Calculated properties

| crystal | symmetry | experimental value | functional | volume [Å³ per atom] |
|---|---|---|---|---|
| MoO3 | Cmcm | MoO3 (Pnma): volume = 12.69 Å³/atom (diffraction) | LDA | 11.8 |